Simulation summary

| formula | space group | system | theory | result | experiment |
|---|---|---|---|---|---|
| Zn3GeP2Se2 | P-4m2 | - | HSE06 | theoretical Eg 1.36 eV | - |
| MgAs2O6 | P-31m | - | HSE06 | theoretical Eg 5.46 eV | - |
| PtRe2O6 | P-31m | - | r2SCAN | magnetic moment 0.00 μ_B/atom | - |
| KAsP2O7 | C2/c | - | HSE06 | theoretical Eg 6.24 eV | - |
| KNa3Ba4Mg4Ga4Se16 | I-4 | - | r2SCAN, of the electrons alone, at long wavelengths | birefringence Δn 0.050; n 2.236 | - |
| MgHfO2 | P6_3/mmc | (10-13) face | PBEsol | work function Φ 3.73 eV | - |
| L10 PtHg | - | - | r2SCAN | theoretical density 18.66 g cm⁻³; formation energy with respect to competing phases 84 meV/atom; crystal binding energy relative to isolated atoms 3.07 eV/atom; N(EF) 0.24 per eV per atom | - |
| CuAuO2 | P2_1/c | temperature: 600, bands: hse06, carriers: electrons, doping: 19 | strained cells' stresses (r2SCAN+U) | P-wave modulus (AMSET input) 105 GPa | - |
| Tl2Pd2O5 | P4_2/mmc | - | HSE06 | theoretical Eg 0.00 eV | - |
| 3R-boron nitride | - | - | r2SCAN | atomic volume 9.3 Å³ per atom | BN (F-43m): volume 5.91 Å³/atom (diffraction) |
| K2PdC2 | P-3m1 | (21-30) face | r2SCAN | surface energy γ 0.37 J/m2 | - |
| LaSeS | P21/c | (102) surface | r2SCAN | ionization energy 5.45 eV | - |